Within MACE-MPA-0 (machine-learned potential), Ce2RhGe (P21/m, No. 11) is found to have a volume of 23.5 Å³/atom. Within HSE06, orthorhombic potassium metaniobate (P = 10 GPa) is found to have a volume of 12.1 Å³/atom. In the lab, KNbO3 (Amm2) at ambient pressure shows a volume of 12.94 Å³/atom (diffraction).